Calculated properties

| crystal | space group | theory | average volume per atom [Å3/atom] | observed |
|---|---|---|---|---|
| beta-magnesium arsenide | No. 164 | DFT (r2SCAN) | 21.2 | Mg3As2 (Pn-3m): volume = 22.70 Å³/atom (diffraction) |
| rhombohedral manganese platinum rhenium fluoride (Mn2PtReF12) | No. 148 | r²SCAN+U | 13.6 | - |
| SrCaAuN | Cmcm | DFT (r2SCAN) | 21.7 | - |
| tetragonal rubidium tetrafluoroaluminate | No. 140 | r²SCAN+rVV10 | 14.0 | RbAlF4 (P4/mbm): volume = 13.74 Å³/atom (diffraction) |
| monoclinic Cl3FGe | No. 14 | r²SCAN+D4 | 26.7 | - |
| Sn2P2Se6 | R-3 | optB86b-vdW | 27.2 | Sn2P2Se6 (P21/c): volume = 25.23 Å³/atom (diffraction) |
| monoclinic Br3IZr2 | No. 11 | r²SCAN+rVV10 | 27.5 | - |
| Na4Mn4P3N | Pmmn | DFT (r2SCAN) | 17.8 | - |
| monoclinic cobalt orthovanadate | No. 12 | r²SCAN+U | 11.0 | Co3V2O8 (Cmce): volume = 11.07 Å³/atom (diffraction) |
| Ca2Co3O8 | P-1 | r²SCAN+U+rVV10 | 11.0 | - |
| tetragonal strontium lanthanum aluminate | No. 107 | r²SCANh | 12.6 | - |
| tetragonal thorium iron phosphide (ThFe2P2) | No. 129 | DFT (r2SCAN) | 15.3 | - |
| rhombohedral iron(III) fluoride | No. 155 | r²SCAN+U | 13.4 | FeF3 (R-3c): volume = 12.98 Å³/atom (diffraction) |
| hexagonal AsCa2La3Sb3 | No. 193 | DFT (r2SCAN) | 30.8 | - |
| Lu4O5F2 | R-3m | hybrid DFT (HSE06) | 12.6 | - |
| tetragonal rubidium strontium ruthenium oxide (RbSrRuO4) | No. 129 | DFT (r2SCAN) | 14.7 | - |